Calculated properties

CdMg$_2$O$_4$Zn in R$\bar{3}$m, neutral Mg on the Cd site (MgCd), 32 atoms per supercell, pure elements as reference by PBEsol → defect formation energy -3.30 eV
In$_2$Ni$_3$Sb$_2$ in Cm by PBE → ΔH$_f$ -0.18 eV/atom
Ti3Cu2Al in Pmmn, (010) surface, 16.7 Å film by PBE → work function φ 3.26 eV
LaNiZn in P31m, Fe substituting for Ni (6-fold site), 1 in 9 by PET-OMat-S (machine-learned potential) → substitutional energy 1.26 eV
BN in Fmm2, 2D form, 4-layer slab by r2SCAN → ionization energy 5.92 eV
AlCdGa$_3$O$_8$Zn in R3m by PBEsol → atomic volume 10.7 Å3/atom
NiAl in R-3m, (10-10) surface, 5.5 Å film by PBE → work function φ 4.33 eV; vs measured: NiAl (CsCl structure (B2), Pm-3m): work function = 4.81 eV ((110) face, photoemission low-energy cutoff)
NbWO4 in Cmmm, (100) surface, 10.4 Å film by LDA → avg. NN distance r$_{NN}$ 1.949 Å, height difference between the highest and lowest nuclei in the film 9.742 Å, closest atom–atom distance 1.842 Å